DFT results

[PBEsol] Ga3Al2SbN3As3 in P31m (remark: doubtful: the cell is unstable against strain in DFT): elastic stiffness c11 = 90.54 GPa, elastic stiffness c12 = 21.60 GPa, elastic stiffness c13 = 76.31 GPa, elastic stiffness c33 = 157.7 GPa, elastic stiffness c44 = -13.78 GPa
[PBEsol] Y5PdCu4 in P4/mmm, (110) surface, 4.9 Å film: E_surf = 1.16 J m-2
[PBEsol] La3AlO in Pm-3m, N_O, site fraction 1/8: electronic DOS in a window of about ±0.4 eV centered on the Fermi energy = 0.646 states/eV per atom
[PET-OMAD-S+D3(BJ) (machine-learned potential)] chalcopyrite silver gallium telluride, In_Ga, site fraction 1/8: substitutional energy = 0.12 eV
[TM] InFeB2O6 in R-3, Mg substituting for In, 1 in 7 (remark: not the ground state; doubtful: it includes the strain energy of another functional's geometry): substitutional energy = -2.59 eV
[HSE06] V2FeGa in Ama2, neutral antisite vanadium on the Ga sublattice, cell size N_atoms = 32: electronic DOS in a window of about ±0.4 eV centered on the Fermi energy = 0.470 states/eV per atom
[rSCAN] Cs2Pb2IBr5 in Cm (remark: doubtful: it includes the strain energy of another functional's geometry): heat of formation = -1.53 eV atom⁻¹
[LDA] MgFeNi2C in P4/mmm: magnetization M = 0.00 μB per atom
[HSE06] B2 TiRu in Pm-3m, As_Ru, site fraction 1/16: electronic DOS in a window of about ±0.4 eV centered on the Fermi energy = 0.299 states/eV per atom
[r²SCAN] Sc3Ru2Co in Cmmm, (010)-oriented surface, 19.9-Å-thick slab: E_surf = 2.12 J m-2
[r²SCAN] Pd2AuAg2In2 in C2/m, neutral Pd_Au, cell size N_atoms = 28: electronic DOS in a window of about ±0.4 eV centered on the Fermi energy = 0.318 states/eV per atom
[r2SCAN+rVV10] T-yttrium niobate, Mn_Nb, site fraction 1/10: calculated largest eigenvalue gap in the neighborhood of the Fermi level = 2.043 eV, calculated energy gap between occupied and unoccupied states = 2.043 eV [experiment: undoped YNbO4 (monoclinic fergusonite, C2/c): band gap 4.55 eV (powder, UV-vis diffuse reflectance)]
[revTPSS] MgCu5 in F-43m, Zn_Mg, site fraction 1/4 (remark: doubtful: it includes the strain energy of another functional's geometry): substitutional energy = 0.56 eV
[r²SCAN] Cu4Al in I4/m: electronic DOS in a window of about ±0.2 eV centered on the Fermi energy = 0.285 states/eV per atom
[BLYP] MgYNi2Si2 in P-3m1, (11-20)-oriented surface, 6.0-Å-thick slab: electronic DOS in a window of about ±0.2 eV centered on the Fermi energy = 0.642 states/eV per atom
[r²SCAN] La4PdZn in P4/mcc, (101)-oriented surface, 7.0-Å-thick slab (remark: doubtful: it includes the strain energy of another functional's geometry): E_surf = 0.75 J m-2
[r²SCAN] Cs3RbIr2Cl2Br10 in Pmm2: mean atomic volume = 33.3 A^3/atom
[r2SCAN+rVV10] Ba2CuO3 in Immm: mean atomic volume = 16.8 A^3/atom
[r2SCAN+rVV10] Ni3Ge2 in R-3m, (0001)-oriented surface, 18.3-Å-thick slab: work function = 4.81 eV
[r²SCAN] MgCd3SeTe3 in P3m1, (11-20)-oriented surface, 11.3-Å-thick slab: IP = 5.75 eV
[PBEsol] La3Ga2Ge4 in C2/m, (010) surface, 8.5 Å film: electronic DOS in a window of about ±0.2 eV centered on the Fermi energy = 0.442 states/eV per atom
[PET-OMat-S (machine-learned potential)] Pb2Sn2S2TeSe in C2/m (remark: doubtful: the cell and its end members may not have kept one structure): E_mix (ref. PbSnSSe and PbSnSTe, both R-3m) = 8.137 meV atom⁻¹
[r²SCAN] La2Sc in R32: unit-cell edge length a = 6.341 Å, c-axis lattice parameter = 16.95 Å
[r2SCAN+SOC] WMoGe4 in Cmmm, (010) surface, 4.1 Å film: electronic DOS in a window of about ±0.2 eV centered on the Fermi energy = 1.060 states/eV per atom